BaCu6P2 (space group #123); DFT-r2SCAN; modulus of rigidity: 33 GPa; elastic modulus (E): 87 GPa
ZrNiIr (space group #194); DFT-r2SCAN; transport spin polarisation Pt (negative for minority spin): 0.00 %; lowest intraband plasma frequency over all polarization directions: 4.15 eV; maximum directional plasma frequency ωp,max: 4.90 eV; resistivity–MFP product: 12.3 10⁻¹⁶ Ω m²; product of bulk resistivity and mean free path along the most favourable axis: 10.0 10⁻¹⁶ Ω m²; resistivity–mean free path product along the least favorable axis: 14.0 10⁻¹⁶ Ω m²
Y3Mg2Os (space group Cmmm); DFT-r2SCAN; density: 5.63 g/cm3; energy relative to competing phases: -2 meV per atom; cohesive energy: 4.17 eV per atom; electronic density of states at the Fermi level N(EF): 0.43 per eV per atom
CaGaO(BO3) (space group #37), (010) facet; DFT-r2SCAN; surface energy: 0.42 J/m2
CClF3 (space group #36); HSE06+D3; formation energy per atom: -1.55 eV per atom
LiRh2Sb (space group #225); r2SCAN+rVV10; formation energy per atom: -0.61 eV per atom
Cu2Ga2TeSe3 (space group #5), temperature: 900, bands: hse06, carriers: holes, doping: 19; strained cells' stresses (r2SCAN); longitudinal elastic modulus (AMSET input): 106 GPa
ZnBe2Te3 (space group #9); r2SCANh; net magnetization: 0.00 Bohr magnetons per atom
Sr4PtO6 (space group R-3c); DFT-r2SCAN; net magnetization: 0.00 Bohr magnetons per atom
Ba2IrAu (space group #164); DFT-r2SCAN; modulus of rigidity: 16 GPa; elastic modulus (E): 44 GPa
TlBiSe2 (space group #166); r2SCAN+rVV10; compression modulus: 43 GPa [observed: bulk modulus = 35.1 GPa (powder, equation of state under pressure)]
MgRuSn2 (space group #63); DFT-r2SCAN; formation energy per atom: -0.19 eV per atom
rock-salt TiN (space group Fm-3m); DFT-r2SCAN; formation energy per atom: -1.92 eV per atom [observed: formation enthalpy = -334.4 kJ/mol (298 K)]
HgGaSbTe (space group #160); Meep, on r2SCAN+rVV10; wire-grid extinction ratio (ER) at λ = 365 nm: 39.8 dB; wire-grid transmittance T at λ = 365 nm: 62 %
KCl; r2SCAN+rVV10; net magnetization: 0.00 Bohr magnetons per atom
alpha-Al2O3 (space group #167); strained cells' stresses (r2SCAN); longitudinal elastic modulus (AMSET input): 476 GPa